Calculations on W3MoSe8 (Imm2) (-3% biaxial strain in the (010) plane) with PBE+D3(BJ) yield a volume per atom of 18.9 Å³ per atom.
With GGA-PBE, we obtain for LiBaAs (P-6m2) (-2.4% biaxial strain in the (0001) plane) a strain energy of 9.511 meV/atom and a mean in-plane stress σ_∥ (positive = tensile) of -2.336 GPa.
When PbF2 (Fm-3m) is measured, the highest zone-centre phonon is 257 cm⁻¹ (300 K, Raman scattering). With r2SCAN+rVV10, we obtain for beta-lead difluoride (remark: without LO-TO splitting) a maximum zone-center phonon frequency (no LO-TO splitting) of 255 cm^-1.
Calculations on ordered Mo0.75W0.25Te2 (Imm2) with LDA (remark: doubtful) yield an effective mass of electrons of 0.51 m0.
Calculations on WPb2 (P6222) with LAK (remark: doubtful: it includes the strain energy of another functional's geometry) yield a formation energy from the elements of 1.34 eV atom⁻¹.
Calculations on an atomically thin sheet of NbMoS4 (+2% uniaxial strain in its plane, at right angles to a shortest lattice vector) with GGA-PBEsol yield a lattice constant a of 3.218 Å, a lattice constant b of 5.721 Å, an average nearest-neighbor distance ⟨d_NN⟩ of 2.414 Å, a distance between the outermost atomic planes of 3.099 Å, a minimum distance from Mo to its nearest neighbors of 2.406 Å and a longest Mo–X distance (X = first-shell neighbor) of 2.415 Å.
Calculations on B4 magnesium selenide with r²SCAN (remark: without LO-TO splitting) yield a maximum zone-center phonon frequency (no LO-TO splitting) of 294 cm^-1.
When InS (Pnnm) at ambient pressure is measured, the highest zone-centre phonon is 317.6 cm⁻¹ (single crystal, 300 K, Raman scattering). With GGA-PBEsol, we obtain for orthorhombic indium(II) sulfide (Pnnm) (at 1 GPa) (remark: without LO-TO splitting) a maximum zone-center phonon frequency (no LO-TO splitting) of 316 cm^-1.
With r²SCAN, we obtain for TlHgCl3 (Pm-3m) a N(E) within ~0.2 eV of E_F of 0.035 states/eV per atom.
Measurements on NiAl (Pm-3m) find a formation enthalpy of -0.609 eV/atom (ordered). Calculations on nickel monoaluminide (R-3m) with LDA (remark: doubtful: it includes the strain energy of another functional's geometry) yield a formation energy from the elements of -0.41 eV atom⁻¹.
With GGA-PBEsol, we obtain for YSc2AlN4 (Cm) (+0.75% biaxial strain in the (100) plane) (remark: doubtful: the gap is so narrow that the bands may be inverted) an effective mass of electrons of 0.26 m0.
With PBEsol+D3(BJ), we obtain for gold monoiodide (P42/ncm) a calculated band-gap energy of 1.36 eV.
Calculations on In2B2N3Sb (Cm) with GGA-PBE yield a calculated band-gap energy of 0.00 eV.
Experiment gives unstrained NiCu2Zn (P4/mmm) a = 3.635, c = 3.635 Å (diffraction). With GGA-PBEsol, we obtain for NiCu2Zn (P4/mmm) (-1.6% biaxial strain in the (001) plane) a lattice constant a of 3.484 Å, a c-axis lattice parameter of 3.714 Å, a crystal density of 9.248 g cm⁻³, an average nearest-neighbor distance ⟨d_NN⟩ of 2.464 Å, a minimum distance from Ni to its nearest neighbors of 2.464 Å and a longest Ni–X distance (X = first-shell neighbor) of 2.546 Å.
Calculations on ordered Hf0.75Zr0.25Se2 (C2/m) (C2/m order) with r2SCAN+D3(BJ) yield a volume per atom of 25.2 Å³ per atom.
Calculations on 1T-hafnium disulphide (P-3m1) with PBE+D3(BJ) yield a lowest optical-branch frequency at the BZ center (negative for an imaginary mode) of 152.8 cm^-1.
With RPBE+D3, we obtain for disodium tetrasulfide (P63/mmc) a calculated band-gap energy of 0.00 eV.
With GGA-PBE, we obtain for Nb5Mn5Si6 (P31m) (at 2 GPa) a change in cell volume of -1.260 %.
Calculations on MoPt2-type CrNi2 (Immm) with PET-OMat-S (machine-learned potential) yield a volume per atom of 10.9 Å³ per atom.
With GGA-PBEsol, we obtain for Zr2GeSiO8 (I-4) (+3% biaxial strain in the (110) plane) a volume per atom of 10.5 Å³ per atom.
Calculations on fluorite-type lutetium dihydride with GGA-PBEsol yield a C44 of 81.71 GPa, a polarization-averaged intraband plasma energy of 5.132 eV, a ⟨ρλ⟩ (orientational average) of 13.74 10⁻¹⁶ Ω m², a Hill-averaged Poisson ratio of 0.230, a v_L (polycrystal) of 4.386 km/s and a speed of sound (shear waves, polycrystal) of 2.599 km/s.
With PET-OMAD-S (machine-learned potential), we obtain for zinc tin trioxide (R32) (-2.4% biaxial strain in the (0001) plane) a strain energy of 13.00 meV/atom and a mean in-plane stress σ_∥ (positive = tensile) of -7.684 GPa.
With r²SCAN, we obtain for Mg2Hg2STe3 (Pmm2) a formation energy from the elements of -0.67 eV atom⁻¹.
With LDA, we obtain for NaYAsBr (R3m) (at 8 GPa) (remark: without LO-TO splitting) a maximum zone-center phonon frequency (no LO-TO splitting) of 236 cm^-1.
With GGA-PBE, we obtain for Mg2Hg2Se3Te (Cm) a crystal density of 5.567 g cm⁻³, an average nearest-neighbor distance ⟨d_NN⟩ of 2.657 Å, a lattice constant a of 14.67 Å, a lattice constant b of 4.444 Å, a c-axis lattice parameter of 7.578 Å and a lattice angle β of the conventional cell of 100.5 degrees.
With GGA-PBE, we obtain for AuAg2In2 (Aea2) (remark: doubtful: it includes the strain energy of another functional's geometry) a formation energy from the elements of 0.08 eV atom⁻¹.
Calculations on Al3PAs2 (Cmc21) with RPBE yield a hole conductivity effective mass (directional harmonic mean) of 0.361 m0.
Calculations on MgZnF4 (P-421m) (-1% biaxial strain in the (001) plane) with LDA yield a calculated direct gap E_g,dir of 4.786 eV.
Calculations on K4HgCS (R3m) (+2% biaxial strain in the (0001) plane) with HSE yield a calculated direct gap E_g,dir of 0.958 eV.
Calculations on SnP2 (P21/m) with LDA yield a lowest optical-branch frequency at the BZ center (negative for an imaginary mode) of 35.62 cm^-1.
With MACE-MPA-0+D3(BJ) (machine-learned potential), we obtain for 1T-HfSe2 (P-3m1) (-4.5% biaxial strain in the (0001) plane) (remark: without LO-TO splitting) a maximum zone-center phonon frequency (no LO-TO splitting) of 232 cm^-1.
Calculations on MnRuO3 (R3c) (+2% biaxial strain in the (0001) plane, other dimensions held) with GGA-PBE yield an average nearest-neighbor distance ⟨d_NN⟩ of 1.998 Å, a minimum distance from O to its nearest neighbors of 1.982 Å and a longest O–X distance (X = first-shell neighbor) of 2.137 Å.